compound, space group, lab value, method, remark, result
In3AlP3As, Aem2, -, HSE06@PBE, -, theoretical band-gap energy 1.62 eV
LiNbO3-type MgTiO3, -, "MgTiO3 (R-3): highest zone-centre phonon = 714 cm⁻¹ (powder, 293 K, Raman spectroscopy)", GGA-PBE, without LO-TO splitting, highest Γ-point phonon frequency 763 cm-1